Calculated properties

- V2GeO6 (#12), ↑↓↑↓ spin stacking of (010) planes: DFT (PBEsol) total magnetic moment per atom 0.00 μB per atom
- Hf3FeIr2 (#123): DFT (PBEsol) (remark: doubtful) total magnetic moment per atom 0.13 μB per atom
- Ni5Si (#65), ↑↓↑↓ spin stacking of (100) planes: PBEsol+SOC total magnetic moment per atom 0.00 μB per atom
- WMn2AlB4 (#47), fixed CrMn2AlB4 cell: DFT (LDA) total magnetic moment per atom 0.15 μB per atom
- SrFeSb2O6 (R3): DFT (PBEsol) total magnetic moment per atom 0.40 μB per atom
- GaCoF6 (#148), -1.5% [0001] uniaxial strain: v2-sregTM total magnetic moment per atom 0.50 μB per atom
- MnRh2In (#123), under biaxial strain of +2% in the (001) plane: AM05 total magnetic moment per atom 1.10 μB per atom
- Co2Cu4AgAl (Pmm2): DFT (r2SCAN) total magnetic moment per atom 0.36 μB per atom
- CoPtPd2 (I-4m2): WC total magnetic moment per atom 0.72 μB per atom
- V2GaS4 (#141), -1% [110] uniaxial strain: hybrid DFT (HSE06) total magnetic moment per atom 0.00 μB per atom
- strontium iron niobate (#12): BLYP (remark: not the ground state) total magnetic moment per atom 0.50 μB per atom
- diiron carbide (#140), 8 GPa: DFT (PBEsol) total magnetic moment per atom 1.00 μB per atom [lab value: Fe2C (ε) at ambient pressure: saturation moment per atom = 1.15 μB]
- L12 trinickel aluminide, +1.6% [111] uniaxial strain: AM05 (remark: doubtful: the run may have ended in a false, metastable or unconverged electronic or spin state) total magnetic moment per atom 0.07 μB per atom [lab value: unstrained Ni3Al (Pm-3m): net moment = 0.0563 μB/atom (at a low temperature)]
- H4MnO2Cl2 (#12): DFT (r2SCAN) (remark: not the ground state) total magnetic moment per atom 0.56 μB per atom
- manganese carbodiimide (#194): DFT (LDA) (remark: not the ground state) total magnetic moment per atom 1.23 μB per atom
- IrCu (#221): hybrid DFT (HSE06) total magnetic moment per atom 0.58 μB per atom
- VMo2PtS8 (P2/m), on the lattice of VMo2PtSe8: rev-vdW-DF2 total magnetic moment per atom 0.09 μB per atom
- manganese aluminum (#123), parallel spin alignment: HSEsol total magnetic moment per atom 1.65 μB per atom
- Fe7InCN (#129): SCAN+rVV10 total magnetic moment per atom 1.66 μB per atom
- LaCr2Si2 (I4/mmm): BEEF-vdW total magnetic moment per atom 0.00 μB per atom
- In2PbFeCl6 (#148), -0.8% [11-20] uniaxial strain: MS-B86bl total magnetic moment per atom 0.40 μB per atom
- MnCo2Ga3 (P4/mmm), on the lattice of MnCo2Al3: DFT (PBEsol) total magnetic moment per atom 0.34 μB per atom
- CuAgIrBr6 (R3): DFT (LDA) (remark: doubtful: the smearing may have much effect on the result) total magnetic moment per atom 0.07 μB per atom
- Ni3AuC (#221), fixed Ni3AuO cell: WC total magnetic moment per atom 0.00 μB per atom